Simulation summary

* C18H10Cl2P2 (space group P21/c): r²SCAN+D3(BJ) atomic volume 11.9 A^3/atom
* Mg4Pt2PdAu intermetallic (space group No. 166): r²SCAN+rVV10+SOC computed electronic band gap 0.00 eV
* NiAgGa4 intermetallic (space group No. 123), -3% uniaxial strain along [001]: r²SCAN (remark: doubtful) strain energy per atom 2.154 meV atom⁻¹
* Pd3Co intermetallic (space group No. 194): PBEsol+SOC total magnetic moment per atom 0.78 μB/atom; vs experiment: Pd3Co (phase not stated): saturation moment per atom = 0.85 μB (extrapolated to 0 K and infinite field, magnetic induction)
* LaAu4Sn3 (space group P4/mmm): r²SCAN+D3(BJ)-ATM+SOC (remark: doubtful: it includes the strain energy of another functional's geometry) ΔH_f -0.40 eV per atom
* platinum gold oxide (PtAuO2) (space group No. 10): r²SCAN N(E) within ~0.2 eV of E_F 0.339 states/eV per atom
* C4H12F4O2Se2Pb2 (space group No. 2), at 4.5 GPa: r²SCAN+rVV10 unit-cell parameter a 5.452 Å, cell length b 7.060 Å, unit-cell parameter c 7.382 Å, mass per unit volume 4.861 g/cm³, average nearest-neighbor distance 1.422 Å, average distance from the Se site to its first coordination shell 1.707 Å
* Ba2Ca2As2O (space group I4/mmm): r²SCAN electron effective mass m* 0.24 m0
* tantalum tin selenide (TaSn2Se6) (space group No. 12): HSE06+D3(BJ) N(E) within ~0.2 eV of E_F 0.148 states/eV per atom
* ordered Cd0.4Hg0.6S0.4Te0.6 (space group No. 8): HSE06 computed electronic band gap 0.23 eV
* SrRu2S6 (space group P-31m): SOGGA11 bulk modulus K 92 GPa
* Cs2PbO2 (space group P-1): TPSS (remark: doubtful: it includes the strain energy of another functional's geometry) ΔH_f -1.22 eV per atom
* Al4N3P (space group No. 160): PET-OMat-S (machine-learned potential) ΔH_f -1.01 eV per atom
* ordered Zr0.5Ti1.5CSe (space group No. 156): HSE06 computed electronic band gap 0.00 eV
* W4V3 intermetallic (space group No. 166): SevenNet-0 (machine-learned potential) C44 38.39 GPa, Poisson's ratio (Hill) 0.444, v_L (polycrystal) 4.756 km s⁻¹, isotropic aggregate V_S 1.505 km s⁻¹, Debye temperature from elastic constants 206.5 K
* magnesium vanadium fluoride (MgVF6) (space group No. 12), +2% biaxial strain in the (100) plane, other dimensions held: r²SCAN maximum local spin moment 0.836 Bohr magnetons, strain energy per atom 3.033 meV atom⁻¹, average in-plane normal stress (+ tensile, − compressive) 1.731 GPa
* Hf2CoNiSi2Ge2 (space group No. 1), P1 order with 38% unlike pairs: HSE06 N(E) within ~0.4 eV of E_F 0.276 states/eV per atom
* C6H4BrNO (space group No. 4): HSE06+D3 computed E_g^dir 2.560 eV
* TiFe4Ir intermetallic (space group No. 216): rVV10 computed electronic band gap 0.00 eV
* α-PbO2-type GeO2: r²SCAN bulk modulus K 263 GPa; vs experiment: bulk modulus = 256 GPa (powder, diamond-anvil X-ray diffraction)
* ordered GeSe0.5Te0.5 (space group No. 31): vdW-DF3-opt1 ΔH_f -0.14 eV per atom
* Mo3Sb7 (space group Im-3m), +1% uniaxial strain along [001]: PET-OMat-S (machine-learned potential) strain energy per atom 0.914 meV atom⁻¹, uniaxial normal stress (compression negative) 1.247 GPa
* scandium titanium nitride (Sc2TiN3) (space group No. 65): r²SCAN Debye temperature from elastic constants 937.9 K
* SnGeSi4 (space group P-3m1): r²SCAN unit-cell parameter a 3.993 Å, unit-cell parameter c 19.73 Å, mass per unit volume 3.703 g/cm³, average nearest-neighbor distance 2.408 Å
* Ga2TeSe (space group P-6m2): MACE-MPA-0+D3(BJ) (machine-learned potential) lowest zone-center optical phonon frequency (negative if imaginary) 23.58 cm^-1
* NaHg2GaS4 (space group P1): BEEF-vdW (remark: doubtful: it includes the strain energy of another functional's geometry) ΔH_f -0.50 eV per atom
* C3H5N9 (space group P-1), +3% biaxial strain in the (001) plane, other dimensions held: rVV10 electron effective mass m* 2.74 m0
* calcium cadmium oxide (Ca3CdO) (space group No. 221): HSE06 computed electronic band gap 0.00 eV
* C18H12Br4 (space group P-1): LC-ωPBE computed electronic band gap 6.51 eV
* IrCo4Pt2 intermetallic (space group No. 160): PBEsol+DMFT largest lasting magnetic moment of any d shell in the paramagnetic regime 1.052 Bohr magnetons, largest instantaneous d-shell magnetic moment 1.713 Bohr magnetons, quasiparticle mass enhancement 2.299
* ordered Nb2MoSi1.5Ge0.5 (space group No. 71): r²SCAN N(E) within ~0.4 eV of E_F 0.584 states/eV per atom, total-energy difference E − E(ordered Amm2) -0.979 meV atom⁻¹
* V5Ru2Fe intermetallic (space group No. 139), +2% uniaxial strain along [001]: r²SCAN unit-cell parameter a 4.135 Å, unit-cell parameter c 12.06 Å, mass per unit volume 8.254 g/cm³, average nearest-neighbor distance 2.536 Å, shortest V nearest-neighbour distance 2.519 Å, longest V–neighbour distance in the first coordination sphere 3.155 Å